Computed values

SevenNet-0 (machine-learned potential) run on β-Si₃N₄ (space group P6₃/m, #176), started as P63/m finished: ΔE (vs. P31c phase) = -4.23 meV atom⁻¹
PBE run on TiO₂ (space group P3₁21, #152), -0.75% uniaxial strain along [0001] finished: V/N = 20 Å³/atom [measured: unstrained TiO2 (P42/mnm): volume 10.38 Å³/atom (diffraction)]
RPBE run on SnSiO4 (space group C2) finished: computed band gap Eg = 3.1 eV
r2SCAN run on Li₅BiO (space group F-43m, #216) finished: computed Eg (direct) = 0.660 eV